Simulation summary

We ran DFT-PBEsol on cubic dicalcium stannide [Fm-3m, No. 225] and found that its Poisson's ratio from the Hill-averaged bulk and shear moduli is 0.232, its longitudinal acoustic velocity (polycrystalline average) is 4.424 km s⁻¹, its transverse acoustic velocity vT in polycrystalline form is 2.613 km s⁻¹ and its elastic-constant Debye temperature TD is 264.1 K.
When Lu2Ge2O7 [Fd-3m] (on the lattice of Lu2Zr2O7) is calculated with DFT-PBEsol, the Poisson's ratio from the Hill-averaged bulk and shear moduli is 0.204, the longitudinal acoustic velocity (polycrystalline average) is 5.109 km s⁻¹, the transverse acoustic velocity vT in polycrystalline form is 3.115 km s⁻¹ and the elastic-constant Debye temperature TD is 440.4 K.
When ScPdSb [F-43m, No. 216] (fixed ScNiSb cell) is calculated with DFT-r2SCAN, the Poisson's ratio from the Hill-averaged bulk and shear moduli is 0.341, the longitudinal acoustic velocity (polycrystalline average) is 5.872 km s⁻¹, the transverse acoustic velocity vT in polycrystalline form is 2.886 km s⁻¹ and the elastic-constant Debye temperature TD is 363.5 K.
When β-carborundum is calculated with LAK, the Poisson's ratio from the Hill-averaged bulk and shear moduli is 0.137, the theoretical Vickers hardness (Hv, empirical model) is 31.82 GPa, the longitudinal acoustic velocity (polycrystalline average) is 12.51 km s⁻¹, the transverse acoustic velocity vT in polycrystalline form is 8.117 km s⁻¹ and the elastic-constant Debye temperature TD is 1214 K. Experimentally, it has a Poisson's ratio of 0.19 (β), a Vickers hardness of 2550 kgf/mm² (β, ceramic, 2 kgf load, hot pressed), a longitudinal speed of sound of 11.2 km/s (cubic) and a Debye temperature of 1200 K (3C, 300 K). Experimentally, SiC (phase not stated) has a transverse speed of sound of 7.8 km/s (ceramic, armour-grade tile, density 3.154 g/cm3, ultrasonic).
We ran DFT-PBE on rock-salt CdS [Fm-3m] and found that its Poisson's ratio from the Hill-averaged bulk and shear moduli is 0.305, its longitudinal acoustic velocity (polycrystalline average) is 4.482 km s⁻¹, its transverse acoustic velocity vT in polycrystalline form is 2.375 km s⁻¹ and its elastic-constant Debye temperature TD is 287.2 K. In the lab, CdS (P63mc) shows a Poisson's ratio of 0.38, a longitudinal speed of sound of 4.5 km/s (single crystal, 300 K, piezoelectrically active mode), a transverse speed of sound of 1.8 km/s (300 K) and a Debye temperature of 216 K (calorimetric, low-temperature limit, T = 0; Mn impurity present).
We ran DFT-r2SCAN on Hf3ZrN4 [Pm-3m, No. 221] and found that its Poisson's ratio from the Hill-averaged bulk and shear moduli is 0.252, its longitudinal acoustic velocity (polycrystalline average) is 6.468 km s⁻¹, its transverse acoustic velocity vT in polycrystalline form is 3.723 km s⁻¹ and its elastic-constant Debye temperature TD is 543.4 K.
When AlSb [F-43m] is calculated with DFT-r2SCAN, the Poisson's ratio from the Hill-averaged bulk and shear moduli is 0.257, the theoretical Vickers hardness (Hv, empirical model) is 4.882 GPa, the longitudinal acoustic velocity (polycrystalline average) is 4.863 km s⁻¹, the transverse acoustic velocity vT in polycrystalline form is 2.782 km s⁻¹ and the elastic-constant Debye temperature TD is 297.6 K. Experiment gives AlSb (F-43m) a Poisson's ratio of 0.268 (isotropic average of measured elastic constants), a Knoop hardness of 4 GPa, a longitudinal speed of sound of 4.91 km/s, a transverse speed of sound of 2.84 km/s and a Debye temperature of 292 K (zincblende, 300 K).
We ran DFT-PBE on Mn6FeCu [Pm-3, No. 200] (remark: doubtful) and found that its Poisson's ratio from the Hill-averaged bulk and shear moduli is 0.342, its longitudinal acoustic velocity (polycrystalline average) is 6.711 km s⁻¹, its transverse acoustic velocity vT in polycrystalline form is 3.285 km s⁻¹ and its elastic-constant Debye temperature TD is 496.7 K.
When cubic perovskite barium iridium trioxide is calculated with DFT-PBE, the Poisson's ratio from the Hill-averaged bulk and shear moduli is 0.341, the longitudinal acoustic velocity (polycrystalline average) is 5.064 km s⁻¹, the transverse acoustic velocity vT in polycrystalline form is 2.485 km s⁻¹ and the elastic-constant Debye temperature TD is 348.1 K. Experimentally, BaIrO3 (3C) has a Debye temperature of 335 K (calorimetric, low-temperature specific heat).
When BaSe [Fm-3m] (on the lattice of BaTe) is calculated with DFT (LDA), the Poisson's ratio from the Hill-averaged bulk and shear moduli is 0.168, the longitudinal acoustic velocity (polycrystalline average) is 3.162 km s⁻¹, the transverse acoustic velocity vT in polycrystalline form is 1.997 km s⁻¹ and the elastic-constant Debye temperature TD is 190.4 K.
When ThPt2 [Fd-3m, No. 227] is calculated with DFT-PBEsol, the Poisson's ratio from the Hill-averaged bulk and shear moduli is 0.326, the longitudinal acoustic velocity (polycrystalline average) is 4.073 km s⁻¹, the transverse acoustic velocity vT in polycrystalline form is 2.071 km s⁻¹ and the elastic-constant Debye temperature TD is 257.7 K.
When KHgCl3 [Pm-3m, No. 221] is calculated with LAK, the Poisson's ratio from the Hill-averaged bulk and shear moduli is 0.371, the longitudinal acoustic velocity (polycrystalline average) is 3.466 km s⁻¹, the transverse acoustic velocity vT in polycrystalline form is 1.569 km s⁻¹ and the elastic-constant Debye temperature TD is 169.1 K.
We ran revPBE on B1 silver monochloride and found that its Poisson's ratio from the Hill-averaged bulk and shear moduli is 0.428, its longitudinal acoustic velocity (polycrystalline average) is 2.787 km s⁻¹, its transverse acoustic velocity vT in polycrystalline form is 0.986 km s⁻¹ and its elastic-constant Debye temperature TD is 116.6 K. In experiments on it, the Poisson's ratio is 0.4 (face centered cubic), the longitudinal speed of sound is 3.132 km/s (rock salt, 293 K, Hill average of single-crystal constants, ultrasonic pulse), the transverse speed of sound is 1.194 km/s (rock salt, 295 K, Hill average of single-crystal elastic constants, ultrasonic pulse) and the Debye temperature is 180 K (calorimetric, fit at T near theta/2).
We ran r2SCAN+rVV10 on germanane (germanium monohydride) [P-3m1, No. 164] (fixed SiH cell) (remark: doubtful: two programs disagree under rev-vdW-DF2) and found that its Poisson's ratio from the Hill-averaged bulk and shear moduli is 0.227.
We ran DFT (LDA) on Li2InMg [Fm-3m, No. 225] (pressure: 2 GPa) and found that its Poisson's ratio from the Hill-averaged bulk and shear moduli is 0.220, its longitudinal acoustic velocity (polycrystalline average) is 4.866 km s⁻¹, its transverse acoustic velocity vT in polycrystalline form is 2.917 km s⁻¹ and its elastic-constant Debye temperature TD is 376.2 K.
We ran DFT-PBEsol on TiGeSi4N8 [F-43m] and found that its Poisson's ratio from the Hill-averaged bulk and shear moduli is 0.242, its longitudinal acoustic velocity (polycrystalline average) is 10.50 km s⁻¹, its transverse acoustic velocity vT in polycrystalline form is 6.124 km s⁻¹ and its elastic-constant Debye temperature TD is 972.7 K.